## Be2Zn3CdTe6 (space group #1)
SevenNet-0 (machine-learned potential) results
Voigt–Reuss–Hill shear modulus: 14.90 GPa
E_VRH: 40.31 GPa
ω_max(Γ) of the simulation cell: 423.9 cm-1
formation energy referenced to the Cc phases of BeCd2Te3 and BeZn2Te3: 2.749 meV per atom
Poisson's ratio (Hill): 0.353
longitudinal sound velocity v_l (polycrystalline): 3.487 km/s

## Zr2CO (space group #51), constrained to the Zr2CN lattice
r²SCAN results
bulk resistivity at room temperature: 39 μΩ·cm

## TaCrC (space group P3m1), +0.75% biaxial strain in the (11-20) plane
OFR2 results
density of states within about 0.2 eV of the Fermi energy: 0.458 states/eV per atom
mean Fermi velocity ⟨v_F⟩: 3.760 10⁵ m/s

## In4BAs5 (space group #160), constrained to the In4BSb5 lattice
r²SCAN results
average nearest-neighbor distance: 2.635 Å
As-site bond distance averaged over the first neighbor shell: 2.743 Å

## Ti3Te (space group #63)
HSE results
softest optical mode frequency at q = 0 (negative if unstable): 78.76 cm-1

## SrCaY2Au4Zn4 (space group #12), under biaxial strain of -1.2% in the (001) plane
GGA-PBEsol results
strain energy E_s: 1.871 meV per atom
direction-averaged in-plane stress σ_ip (positive for tension): -1.190 GPa

## FeNiSi2 (space group #123)
MACE-MPA-0 (machine-learned potential) results
mean atomic volume: 11 Å^3/atom

## Hg2PdCu3 (space group #164)
HSE results
softest optical mode frequency at q = 0 (negative if unstable): 54.85 cm-1

## Zr2IClBr4 (space group #6)
HSE06+D3(BJ) results
ΔE_f: -1.7 eV atom⁻¹

## chalcopyrite MgSiSb2
GGA-PBEsol results
remark: without LO-TO splitting
top zone-centre optical mode: 337 cm-1

## Zn2SnSeS3 (space group #8)
GGA-PBEsol results
ΔE_f: -0.6 eV atom⁻¹

## B2PAs (space group #115), under biaxial strain of +0.75% in the (100) plane
GFN1-xTB (tight binding) results
strain energy E_s: 1.678 meV per atom
direction-averaged in-plane stress σ_ip (positive for tension): 2.822 GPa

## Al4InNPAs3 (space group Cm)
GFN1-xTB (tight binding) results
mean atomic volume: 20 Å^3/atom

## TaCo3 (space group Pmmn)
rMS-RPBEl results
calculated E_gap: 0.0 eV

## CsNaHgF6 (space group #156)
HSE results
ΔE_f: -1.6 eV atom⁻¹

## InAl4SbAs4 (space group R3m), -1% biaxial strain in the (11-20) plane
HSE results
calculated smallest valence-to-conduction band gap at the same k-point: 1.376 eV
strain energy E_s: 2.231 meV per atom
direction-averaged in-plane stress σ_ip (positive for tension): -1.427 GPa

## NbCu3 (space group I4/mmm)
MS-B86bl results
remark: doubtful: it includes the strain energy of another functional's geometry
ΔE_f: 0.1 eV atom⁻¹

## CdSn3Te4 (space group #123)
HSE results
density of states within about 0.2 eV of the Fermi energy: 0.113 states/eV per atom
Voigt–Reuss–Hill shear modulus: 25.27 GPa
E_VRH: 63.95 GPa
C11: 76.55 GPa
C12: 43.52 GPa
C13: 13.92 GPa

## YFe2GeSi (space group #107), under biaxial strain of +0.75% in the (001) plane
GGA-PBEsol results
mean atomic volume: 15 Å^3/atom

## ScGe2SbSe5 (space group #8)
GGA-PBEsol results
mean atomic volume: 24 Å^3/atom

## BaFe2SbAs (space group #107)
HSE results
remark: doubtful: a missing or small moment may come from starting with too little spin, or none
compression modulus: 69 GPa

## Zr2PtPdGe2 (space group P-6m2)
PET-OMAD-S (machine-learned potential) results
softest optical mode frequency at q = 0 (negative if unstable): -108.4 cm-1

## MgYCu4 (space group #216), constrained to the MgYCo4 lattice
GGA-PBEsol results
softest optical mode frequency at q = 0 (negative if unstable): 137.1 cm-1

## TaWGeSi3 (space group #99)
r²SCAN results
lattice constant a: 3.267 Å
unit-cell edge length c: 8.064 Å
density ρ: 10.07 g cm⁻³
average nearest-neighbor distance: 2.640 Å

## InB4N2As3 (space group R3m)
SevenNet-0 (machine-learned potential) results
softest optical mode frequency at q = 0 (negative if unstable): -83.47 cm-1

## Sn3Pb6Si (space group #160)
r2SCAN+rVV10 results
calculated E_gap: 0.0 eV

## Li2GaScO4 (space group #82)
HSEsol results
remark: without LO-TO splitting
top zone-centre optical mode: 706 cm-1

## Sc3AlO (space group #47), constrained to the Sc3InO lattice
HSE results
density of states within about 0.2 eV of the Fermi energy: 0.418 states/eV per atom

## rubidium hexafluoridobromate(V) (space group #166)
PET-OMat-S (machine-learned potential) results
remark: without LO-TO splitting
top zone-centre optical mode: 538 cm-1
experiment: RbBrF6 (R-3): highest zone-centre phonon 564 cm⁻¹ (powder, Raman spectroscopy at room temperature)

## TiPtGe (space group #194)
PET-OMAD-S (machine-learned potential) results
C44: 51.75 GPa
Poisson's ratio (Hill): 0.347
longitudinal sound velocity v_l (polycrystalline): 4.664 km/s
transverse sound velocity v_t of the polycrystalline aggregate: 2.260 km/s
elastic-constant Debye temperature T_D: 306.4 K

## TiOs2Ge (space group #225)
MACE-MPA-0 (machine-learned potential) results
remark: without LO-TO splitting
top zone-centre optical mode: 258 cm-1

## dysprosium orthovanadate (space group #141)
HISS results
largest on-site spin moment: 4.936 μ_B
experiment: ordered moment 9 μB (for Dy, 1.85 K)